Formula & Symmetry & Case & Theory & Remark & Formation energy from the elements [eV per atom] & lab value \\
\hline
TiTaRu$_{3}$Al$_{3}$ & Pmm2 & - & OFR2 & - & -0.41 & - \\
TaReTe$_{4}$ & Pmma & - & r2SCAN+rVV10 & - & -0.25 & - \\
NbMoSi$_{2}$C$_{4}$ & P3m1 & ordering with P3m1 symmetry, 10% of pairs unlike & r²SCAN & - & 0.03 & - \\
SnReMoS6 & P3m1 & - & PET-OMat-S (machine-learned potential) & doubtful: it includes the strain energy of another functional's geometry & -0.29 & - \\
AgIn$_{2}$F$_{7}$ & R-3m & - & LAK & doubtful: it includes the strain energy of another functional's geometry & -2.66 & - \\
YScGa$_{2}$N$_{4}$ & R3m & - & SevenNet-l3i5 (machine-learned potential) & - & -0.85 & - \\
ZrTa$_{3}$Ge$_{2}$ & Fmm2 & - & PET-OMAD-S (machine-learned potential) & - & -0.46 & - \\
Sc$_{3}$GaAl$_{4}$N$_{8}$ & Cm & - & MACE-MPA-0+D3(BJ) (machine-learned potential) & - & -1.46 & - \\
MnCo$_{2}$Sn & I4/mmm & - & BLYP & not the ground state; doubtful: it includes the strain energy of another functional's geometry & 0.20 & MnCo2Sn (Fm-3m): formation enthalpy -62.41 kJ/mol (powder, 298 K, high-temperature direct synthesis calorimetry) \\
AuZnI3 & C2/m & - & r2SCAN+rVV10 & doubtful: the cell's symmetry or starting geometry may have kept it from a lower structure & -0.45 & - \\
zinc metatitanate (ZnTiO$_{3}$) & R-3 & ordering with R-3 symmetry, 38% of pairs unlike & LAK & doubtful: it includes the strain energy of another functional's geometry & -2.72 & - \\
La2Y2In2O & I4/mmm & - & r²SCAN & - & -1.39 & - \\
Sc$_{4}$PSeS$_{2}$ & Imma & ordering with Imma symmetry, 62% of pairs unlike & BLYP & doubtful: it includes the strain energy of another functional's geometry & -1.84 & - \\
CaLu$_{2}$TiP$_{4}$ & P2/m & - & MACE-MPA-0 (machine-learned potential) & - & -1.25 & - \\
Lu$_{3}$Ru$_{2}$Zn$_{4}$ & C2/m & - & PBEsol & - & -0.31 & - \\
Ag$_{2}$ZnGeSe$_{3}$Te & Ama2 & - & PBEsol & - & -0.18 & - \\
Os4Pt5 & I4/mmm & - & r²SCAN & - & 0.09 & - \\
CdAl$_{4}$Sb$_{4}$Se & R3m & - & PBEsol & - & -0.21 & - \\
La$_{4}$Ni$_{8}$AgPtSb$_{6}$ & I-42m & - & r²SCAN & - & -0.71 & - \\
ordered ScAs$_{0.75}$P$_{0.25}$ & Pm-3m & - & TM & - & -1.46 & - \\
VGa2O4 & Imma & - & N12 & doubtful: it includes the strain energy of another functional's geometry & -1.83 & - \\
TiZr$_{2}$N & Immm & - & MACE-MPA-0 (machine-learned potential) & - & -0.94 & - \\
CsMgIrCl$_{6}$ & P312 & - & HSE06 & doubtful: it includes the strain energy of another functional's geometry & -1.46 & - \\
Mn4AgC2As & P-6m2 & - & PBEsol & - & -0.04 & - \\